DFT results

| compound | symmetry | system | method | remark | result | lab value |
|---|---|---|---|---|---|---|
| Ti₄AlGeC₂ | P6̄m2 | - | WC | - | near-Fermi-level density of states (DOS, window half-width ≈ 0.4 eV) 0.378 states/eV per atom | - |
| Cd₄HgTe₃Se₂ | Imm2 | - | r²SCAN | - | E_f -0.54 eV/atom | - |
| LiAlS₂ | P3m1 | (112̄0) face, 7.5 Å thick film | PBEsol+D3 | - | VBM depth below vacuum 6.02 eV | - |
| TiSnGeSiO₈ | P1 | - | r²SCAN | - | average electron effective mass 0.92 m₀ | - |
| ordered NbSe₁.₅Te₀.₅ | P3m1 | Sb(Se) (site 1 of 3), biaxial ε∥ = +1% on (0001), 16.7% Sb | PBE+D3(BJ) | - | near-Fermi-level density of states (DOS, window half-width ≈ 0.4 eV) 0.779 states/eV per atom | - |
| CaSO₄ | F4̄3m | - | HSE06@PBE | - | computed direct gap Eg,dir 6.683 eV | - |
| Ga₄Te₂SeS | P3m1 | S(Se)[0], 32-atom cell, μi = μi(pure element) | PET-OMAD-S+D3(BJ) (machine-learned potential) | - | ΔEf -0.30 eV | - |
| diamond-cubic Ge | Fd-3m | (001) surface, 10.1 Å film, hydrogen-capped | rSCAN | doubtful: it includes the strain energy of another functional's geometry | γ (relative to bulk and molecular H₂) 0.563 J/m^2 | - |
| Sn₂GeSeTe₂ | P3m1 | (112̄0) face, 6.5 Å thick film | GGA-PBE | - | VBM depth below vacuum 4.69 eV | - |
| ordered Ge₀.₈Si₀.₂ | C2/m | (100) face, H-passivated thin film, t = 17.4 Å | GGA-PBE | - | electron affinity 3.89 eV | - |
| Hf₂ZrS₆ | C2/m | - | PET-OMAD-S+D3(BJ) (machine-learned potential) | - | mean atomic volume 20.3 Å³ per atom | - |
| ordered SnS₁.₅Se₀.₅ | P3m1 | I(S) (site 2 of 6), dopant: I, 5.56% | r2SCAN+D3(BJ) | doubtful | cell spin magnetic moment 0.394 Bohr magnetons; maximum site-projected spin moment 0.033 Bohr magnetons | - |
| t-BaSnF₄ | - | - | PBE+D3(BJ) | - | E_f -3.16 eV/atom | - |
| CoNiAl | P3m1 | - | GGA-PBE | doubtful: it includes the strain energy of another functional's geometry | E_f -0.14 eV/atom | - |
| Ag | R3̄m | - | EAM (force field) | - | mean atomic volume 17.1 Å³ per atom | Ag (Fm-3m): volume 17.05 Å³/atom (293 K, diffraction) |
| MgCd₂ZnTe₄ | Amm2 | Bi(Te) (next to 2 Cd, 1 Mg and 1 Zn), sublattice concentration 1/16 | GGA-PBEsol | - | energy of substitution 2.04 eV | - |
| SnSi₅C₆ | P3m1 | Bi(Si) (site 2 of 5), sublattice concentration 1/20 | GGA-PBEsol | doubtful | cell spin magnetic moment 0.232 Bohr magnetons; maximum site-projected spin moment 0.024 Bohr magnetons | - |
| Ba₂SO₅ | C2/m | - | SevenNet-l3i5 (machine-learned potential) | - | mean atomic volume 18.5 Å³ per atom | - |
| Sn₃N₄ | P31c | - | SevenNet-0+D3(BJ) (machine-learned potential) | - | GH 38.72 GPa; isotropic Young's modulus in the Voigt–Reuss–Hill (VRH) scheme 102.4 GPa; elastic tensor component C11 152.3 GPa; elastic tensor component C12 76.36 GPa; elastic tensor component C13 63.48 GPa; elastic tensor component C33 151.1 GPa | Sn3N4 (γ, spinel, Fd-3m): shear modulus 64 GPa (nanoindentation) |
| Mg₂GeSiN₄ | Pc | V(Mg)[0] (site 2 of 2), 32-atom host supercell | GGA-PBE | - | cell spin magnetic moment 2 Bohr magnetons; maximum site-projected spin moment 0.300 Bohr magnetons | - |
| SnPtS4 | P2/m | sheet, 1 layer | PW91 | - | VBM depth below vacuum 6.09 eV | - |
| body-centered cubic Mg | - | - | PET-MAD-S 1.6 (machine-learned potential) | - | mean atomic volume 22.5 Å³ per atom | Mg (P63/mmc): volume 23.24 Å³/atom (diffraction) |
| YNbO₄ | P2/c | (001) face, 10.5 Å thick film | PBE0@PBE | - | computed energy gap 6.25 eV | bulk YNbO4 (monoclinic fergusonite, C2/c): band gap 4.56 eV (powder, 300 K, diffuse reflectance) |
| SnO | - | two-dimensional structure | LDA | - | electron affinity 2.48 eV | - |
| Hf₂PtNiGe₂ | P4̄m2 | Ni(Pt)[0], 24-atom cell, μi = μi(pure element) | AM05 | doubtful: it includes the strain energy of another functional's geometry | ΔEf 0.75 eV | - |
| α-CsCl | Pm3̄m | (110) face, 11.2 Å thick film | PBE+D4 | doubtful: it includes the strain energy of another functional's geometry | E_surf 0.21 J/m^2 | - |
| MoFePt₂Sn₂ | R3m | Pb(Pt) (next to 3 Fe, 1 Mo and 4 Sn), sublattice concentration 1/8 | SevenNet-l3i5 (machine-learned potential) | - | energy of substitution 3.16 eV | - |
| ordered Zn₀.₂₅Hg₀.₇₅Te | P4̄3m | - | MACE-MPA-0 (machine-learned potential) | - | elastic-constant Debye temperature TD 149.0 K | - |
| Ag3AsS4 | Pmn21 | - | GGA-PBEsol | - | mean atomic volume 21.7 Å³ per atom | volume 22.33 Å³/atom (diffraction) |
| MnCuCdAl | P4mm | (110) face, 4.0 Å thick film | GGA-PBEsol | - | work function φ 4.42 eV | - |
| TaTiS₂Se₂ | C2/m | - | PBE+D3(BJ) | - | computed energy gap 0.00 eV | - |
| ordered Zr₀.₂Ti₀.₈N | C2/m | Zr(Ti)[0] (site 1 of 2), 30-atom cell, μi = μi(pure element) | PET-OMat-S (machine-learned potential) | - | ΔEf 0.25 eV | - |